First-principles data

formula  space group  case  experimental value  method  calculated minimum direct band gap [eV]
PbCdSSe  R3m  +1.5% biaxial strain in the (0001) plane  -  r2SCAN+rVV10  1.555
Ge4SSe2Te  Pm  -  -  LDA+SOC  0.554
spinel CdIn₂S₄  -  -  smallest direct gap 2.62 eV (300 K, absorption)  DFT (PBE)  1.088
monoclinic SnGeSi₂O₈  P2/m  +3% uniaxial strain along [010], other dimensions held  -  r2SCAN meta-GGA  2.385
rhombohedral Mg₂Cd₂Zn₃O₇  R3m  +2.4% biaxial strain in the (0001) plane  -  DFT (PBE)  0.232
Hf3ZrO8  P-4m2  -  -  PBE0@PBE  7.088
orthorhombic NaLaZr₂O₆  Pmm2  at 3 GPa  -  r2SCAN meta-GGA  4.233
trigonal WMoSeTe₂S  P3m1  +0.5% biaxial strain in the (0001) plane  -  HSE06 hybrid DFT  1.181
ScAlO₃ perovskite  -  -2.4% biaxial strain in the (001) plane  -  BLYP  4.736
CaCl2-type CaBr₂  Pnnm  -  -  HSE06@PBE  5.967
Ba2SnTiO6  Fm-3m  -  -  DFT (PBEsol)  2.595
monoclinic Ba₂Sc₄ZrTiO₁₂  Pm  -  -  HSE03  3.893
trigonal ordered Mg₀.₅Zn₀.₅O  P3m1  at 10 GPa  Mg0.5Zn0.5O (alloy, P63mc): band gap 4.5 eV (film)  DFT (PBE)  1.673
MoSSe  P-6m2  -  -  HSE06@PBE  1.410
trigonal ordered GaSe₀.₇₅S₀.₂₅  P3m1  -  -  HSE06@PBE  1.674
monoclinic Y₂ScGaAlN₅  Cm  +1.5% uniaxial strain along [100], other dimensions held  -  vdW-DF-C09  1.296
ideal β-cristobalite GeO2  Fd-3m  on the lattice of TiO2  unstrained GeO2 (rutile, P42/mnm): band gap 4.68 eV  HSEsol  2.628
cubic PbZrO₃  -  -  -  WC  2.359
orthorhombic MgZnCd₂O₄  Cmc2₁  -3.6% biaxial strain in the (010) plane  -  r2SCAN meta-GGA  0.988
La2YLuO6  P3m1  at 1.5 GPa  -  HSE06@PBE  5.710
rock salt PbTe  Fm3̄m  -  smallest direct gap 0.32 eV (rocksalt, 300 K, direct)  HSE06 hybrid DFT  1.232
tetragonal PbTiO₃  -  +1.2% uniaxial strain along [001]  -  HSE06 hybrid DFT  3.889
hexagonal LaCl₃  -  +1.2% biaxial strain in the (0001) plane  unstrained LaCl3 (P63/m): band gap 7.0 eV  HSE06@PBE  6.487
rutile TiO₂  P4₂/mnm  -  smallest direct gap 3.2 eV (rutile)  LDA (VWN)  1.753